DFT results

Measurements on MgO (rock-salt, Fm-3m) find a band gap of 7.8 eV (approximate). Within GW (G0W0 from LDA), magnesium monoxide [F-43m] is found to have a calculated direct gap E_g,dir of 6.131 eV. Within PBE+rVV10L, BAlP2 [P-4m2] (sheared by +4.5% between the [110] and [001] axes) is found to have a calculated direct gap E_g,dir of 0.624 eV. Within GFN1-xTB (tight binding), Mo3WS8 [Imm2] (biaxial ε_∥ = -1.5%, (010) plane) is found to have a calculated direct gap E_g,dir of 1.681 eV. A two-dimensional structure of plumbous chloride was studied in HSE06@PBE, where its calculated direct gap E_g,dir equals 4.678 eV. Within DFT-r2SCAN, BaCaTi2O6 [Amm2] (-1.5% biaxial strain in the (001) plane) is found to have a calculated direct gap E_g,dir of 2.885 eV. In experiments on SiO2 (P42/mnm), the optical gap is 8.75 eV (single crystal, 290 K, optical absorption threshold). stishovite (SiO2) [P42/mnm] was studied in DFT (LDA), where its calculated direct gap E_g,dir equals 5.558 eV. Experiment gives Si3N4 (Fd-3m) a band gap of 4.85 eV (powder, soft X-ray emission and absorption). beta-trisilicon tetranitride [P6_3/m] was studied in DFT (LDA), where its calculated direct gap E_g,dir equals 4.280 eV. Within HSE06@PBE, AlIn3N4 [Pm] is found to have a calculated direct gap E_g,dir of 1.343 eV. Within PBE0@PBE, NaLiO [P4/nmm] (biaxial ε_∥ = -0.8%, (001) plane) is found to have a calculated direct gap E_g,dir of 5.795 eV. Within GW (G0W0 from PBE), GaAlN2 [P3m1] is found to have a calculated direct gap E_g,dir of 4.040 eV. Within DFT-r2SCAN, barium hafnium sulfide [P4mm] is found to have a calculated direct gap E_g,dir of 1.401 eV. SrPbHf2O6 [P4/mmm] was studied in PW91, where its calculated direct gap E_g,dir equals 3.127 eV.